Computed values

Formula	Space group	Case	measured	Theory	Remark	net spin moment [μB/atom]
CoNiAl2	P4/mmm	-	-	PBE	-	0.14
rhombohedral BiFeO3	R3c, #161	at 4.5 GPa	BiFeO3 (perovskite): saturation moment per atom = 0.01 μB (in a saturating field, 5 K, weak ferromagnetism of canted antiferromagnet, epitaxial film, SQUID magnetometry)	PBE	-	0.00
trigonal WVSeTe3	P3m1, #156	-	-	rev-vdW-DF2	-	0.13
Cu3Au-type MnNi3	-	-	saturation moment per atom = 1.1 μB (Cu3Au(L1_2) type, ordered, extrapolated to 0 K, highest reported value)	r2SCAN+rVV10	-	1.38
orthorhombic Mn-Co-Pt-Ni compound MnCoPtNi5	Immm, #71	-	-	AM05	-	1.07
cubic Ti-Pd compound TiPd	Pm-3m, #221	on the lattice of HfPd	-	PBEsol	doubtful	0.25
orthorhombic barium strontium vanadium oxide BaSr2V3O9	C222_1, #20	-	-	PBE+U	-	0.20
cubic cadmium vanadium selenide CdV2Se4	Fd-3m, #227	-	-	SCAN	-	0.57
monoclinic lead manganese sulfide Pb2MnS3	C2/m, #12	+1.6% biaxial strain in the (100) plane	-	PBE	-	0.00
hexagonal MoSbF	P-6m2, #187	-	-	LDA	-	0.33
tetragonal lanthanum cobalt iron oxide La2CoFeO6	P4/mmm, #123	-	-	PBE	-	0.45
ilmenite-type MnGeO3	R-3, #148	-2.4% uniaxial strain along [0001]	-	r2SCAN	-	0.00
orthorhombic Fe-Co-Pt-Ni compound FeCoPtNi	Pmmm, #47	+1.5% shear strain between [010] and [100]	unstrained Fe0.25Co0.25Ni0.25Pt0.25 (alloy, Fm-3m): saturation moment per atom = 1.464 μB (magnetization isotherm at 50 K)	PBEsol	-	1.40
rhombohedral Fe-Co compound Fe4Co3	R3, #146	at 10 GPa	-	r2SCAN	-	2.20
monoclinic Mn-Fe compound Mn2Fe3	C2/m, #12	-	-	r2SCAN	-	1.79
Fe2PtPd	P4/mmm	-	-	WC	-	1.64
cubic cesium molybdenum sodium fluoride Cs2MoNaF6	Fm-3m, #225	+1.2% biaxial strain in the (111) plane	-	HSE06@PBE	-	0.30
orthorhombic FeNiSSe	Pmm2, #25	+1% biaxial strain in the (001) plane	-	rev-vdW-DF2	-	0.00
rhombohedral bismuth aluminum iron oxide Bi2AlFeO6	R3, #146	-1.5% uniaxial strain along [0001]	-	mBJ	not the ground state	0.50
orthorhombic Fe-Pt compound FePt	Imm2, #44	+5.4% shear strain between [100] and [010]	unstrained FePt (P4/mmm): saturation moment per atom = 1.7 μB (magnetization)	PBEsol	-	1.58
tetragonal titanium tantalum oxide TiTaO4	I-4m2, #119	-	-	r2SCAN	-	0.13
orthorhombic vanadium tungsten oxide VWO5	Pmn2_1, #31	+2.4% biaxial strain in the (001) plane, other dimensions held	-	LAK	-	0.14
ScMn5Sn2C2	I4/mmm	-	-	PW91	-	1.56
monoclinic MoCrO3F2	P2_1/m, #11	-	-	r2SCAN	-	0.57